Q: What does HSE06@PBE give for the (010) face of ordered In0.5Al0.5N (Pna2_1, no. 33) (10.0 Å slab)?
A: The VBM depth below vacuum is 6.34 eV.

Q: What does PBE+D3 give for ordered AlP0.2As0.8 (Imm2, no. 44)?
A: The calculated bandgap is 1.41 eV.

Q: What does GGA-PBEsol give for gamma-Ag5Zn8?
A: The lattice parameter a is 9.227 Å.
When it is measured, a = 9.34 Å (γ, cI52).

Q: What does revPBE give for Sc substituting for Ta in TaNbC2 (P3m1) (1 in 9) (remark: doubtful: it includes the strain energy of another functional's geometry)?
A: The substitution energy E_sub is 0.73 eV.

Q: What does rVV10 give for a neutral Hf-on-Si antisite (site 2 of 2) in HfZrSi2O8 (I-4m2) (36-atom cell, from the pure elements) (remark: doubtful: it includes the strain energy of another functional's geometry)?
A: The energy of formation is 2.02 eV.

Q: What does GGA-PBEsol give for the (11-20) face of Si2CGe (P3m1, no. 156) (8.5 Å slab) (remark: doubtful: the gap is so narrow that the bands may be crossed or inverted)?
A: The calculated bandgap is 0.05 eV.

Q: What does GGA-PBE give for Cu3Au-type PtCu3?
A: The density of states N(E) averaged over approximately EF ± 0.2 eV is 0.449 states/eV per atom.

Task: estimate the LDA result for the (11-20) face of ordered In0.5Ga0.5P (R-3m, no. 166) (5.6 Å slab) (remark: doubtful: it includes the strain energy of another functional's geometry).
Answer: surface energy σ 0.95 J/m²

Q: What does RPBE give for a molybdenum dopant on a cobalt site in Cr3Co3Ir2 (P-6m2, no. 187) (substituted fraction x = 1/9) (remark: doubtful: the average over energy may be far from the value at the Fermi level itself, and can even change the other way)?
A: The density of states N(E) averaged over approximately EF ± 0.4 eV is 1.088 states/eV per atom.

Task: estimate the GGA-PBE result for GeCSi8 (P1).
Answer: average distance d_avg from C to the 4 nearest atoms 2.009 Å

Q: What does r²SCAN give for Ti6CN5 (P-1, no. 2)?
A: The lattice parameter a is 2.999 Å, the b-axis lattice constant is 5.206 Å and the c lattice constant is 7.952 Å.

Q: What does GGA-PBEsol give for As substituting for Sb in In2PSb (P-4m2) (1 in 8)?
A: The substitution energy E_sub is -0.37 eV.

Task: estimate the GGA-PBEsol result for a bismuth dopant on a titanium site (next to 4 C and 2 N) in Ti4C3N (Pm-3m, no. 221) (substituted fraction x = 1/16).
Answer: density of states N(E) averaged over approximately EF ± 0.4 eV 0.275 states/eV per atom

Q: What does GGA-PBE give for the (11-20) face of NiCu (P-6m2, no. 187) (8.6 Å slab)?
A: The work function Φ is 4.53 eV.

Q: What does GGA-PBE give for the (100) face of ordered Zr0.5Ti0.5O2 (C2/m, no. 12) (10.4 Å slab)?
A: The surface energy σ is 0.78 J/m².

Task: estimate the GGA-PBE result for the (110) face of rock-salt ZnO (9.2 Å slab).
Answer: mean nearest-neighbour distance 2.067 Å, distance between the top and bottom atomic planes of the slab 7.554 Å and shortest interatomic distance d_min 2.041 Å

Task: estimate the r²SCAN result for anti-Ruddlesden–Popper Ca4Bi2O.
Answer: lattice parameter a 4.743 Å, c lattice constant 16.52 Å, ρ_calc 5.309 g/cm³, mean nearest-neighbour distance 2.714 Å and average distance d_avg from Bi to the 9 nearest atoms 3.335 Å
As measured, it has a = 4.719 Å.

Q: What does PW91 give for GaNbC2 (P6_3mc, no. 186)?
A: The calculated maximum gap around the Fermi energy is 0.246 eV and the calculated E_LUMO − E_HOMO is 0.246 eV.

Q: What does GGA-PBE give for the (100) surface of In3AsSb2 (I-4m2) (4.6 Å film)?
A: The mean nearest-neighbour distance is 2.738 Å, the distance between the top and bottom atomic planes of the slab is 3.328 Å and the shortest interatomic distance d_min is 2.620 Å.

Q: What does r²SCAN give for the (11-20) face of AlB2-type LuB2 (8.0 Å slab)?
A: The calculated bandgap is 0.00 eV.

Q: What does rigid-ion Morse (force field) give for the (0001) surface of α-quartz SiO2 (P3121) (5.5 Å film)?
A: The surface energy σ is 2.65 J/m².
In experiments on SiO2 (quartz, P3121), the mean surface energy is 0.78 J/m² (powder).

Q: What does RPBE give for the (100) face of HfCoNiSi2 (I-4m2, no. 119) (5.6 Å slab)?
A: The work function Φ is 4.22 eV.

Task: estimate the PBE+D3(BJ) result for alpha-TiNI.
Answer: lattice parameter a 3.501 Å, b-axis lattice constant 3.945 Å and c lattice constant 8.875 Å
Experimentally, it has a = 3.941, b = 3.515, c = 8.955 Å (on the paper's own axes).

Q: What does r²SCAN give for the (100) face of TlGaSe2 (I4/mcm, no. 140) (11.7 Å slab) (remark: doubtful: it includes the strain energy of another functional's geometry)?
A: The surface energy σ is 0.18 J/m².

Task: estimate the GGA-PBEsol result for the (11-20) face of In2NP (R3m, no. 160) (3.8 Å slab).
Answer: calculated bandgap 1.48 eV

Task: estimate the GGA-PBE result for Ga2AlAs2Sb (P3m1, no. 156).
Answer: lowest zone-centre optic mode frequency (negative when imaginary) 46.63 1/cm

Task: estimate the HSE06@PBE result for the (110) surface of Ge2N2O (Cmc21) (14.8 Å film).
Answer: CBM depth below vacuum 4.12 eV

Q: What does GGA-PBE give for the (11-20) face of Ga2Al2C3 (R-3m, no. 166) (5.0 Å slab)?
A: The CBM depth below vacuum is 4.42 eV.

Q: What does PET-OMAD-S (machine-learned potential) give for the (100) face of YAlGe (Cmcm, no. 63) (6.1 Å slab)?
A: The surface energy σ is 1.28 J/m².

Task: estimate the GGA-PBE result for a neutral interstitial nitrogen atom in Ta2NbAl9 (C2/m, no. 12) (relative to the pure elements, supercell of 36 atoms) (remark: doubtful: it includes the strain energy of another functional's geometry).
Answer: energy of formation 0.66 eV

Task: estimate the GGA-PBE result for RuCo5 (P2/m, no. 10).
Answer: shortest interatomic distance d_min 2.469 Å

Q: What does LDA give for AsP3Nb4O16 (P1, no. 1)?
A: The calculated bandgap is 1.99 eV.